Simulation summary

DFT-HSE06 run on PdNiO2 [R-3m], +0.5% biaxial strain in the (0001) plane finished: calculated band gap = 0.00 eV
revTPSS run on Zn5S3Te2 [I-4m2] finished: mean electron mass = 0.13 electron masses
PET-OMat-S (machine-learned potential) run on PtNiCuAl2 [Cm] finished: volume = 14.7 Å³ per atom
DFT-PBEsol run on NbMo5PtCu [Pmm2] finished: volume = 15.1 Å³ per atom
r2SCAN+SOC run on CsRbThSrS4 [P2/m] finished: mean electron mass = 0.68 electron masses
Stillinger-Weber (force field) run on wurtzite CdS [P63mc], uniaxial [0001] strain of +1% finished: volume = 25.0 Å³ per atom [experiment: unstrained CdS (P63mc): volume = 25.12 Å³/atom (diffraction)]
PET-OMat-S (machine-learned potential) run on K2CaMgAs2 [P-4m2] (remark: without LO-TO splitting) finished: top optical phonon = 243 cm⁻¹
DFT (LDA) run on InAuO2 [P63/mmc] finished: density of states within about 0.2 eV of the Fermi level = 0.170 states/eV per atom
DFT-r2SCAN run on Ag2Al3 [I4/mmm], in the unit cell of Ru2Al3 finished: mean distance to the nearest neighbour = 2.597 Å, mean distance from the Ag site to its 14 nearest neighbours = 2.777 Å
PET-OMAD-S (machine-learned potential) run on CsCl-type CoGa, at a pressure of 9 GPa finished: bulk modulus = 225 GPa
DFT-PBEsol run on InAl3N4 [Pm], +2% biaxial strain in (010), no Poisson relaxation finished: energy relative to the unstrained cell = 12.12 meV/atom, mean in-plane stress, positive in tension = 8.143 GPa
DFT-HSE06 run on Ti3Ga [P63/mmc], in the unit cell of Ti3Sn finished: lowest optical phonon at the zone centre (negative if imaginary) = 95.10 cm⁻¹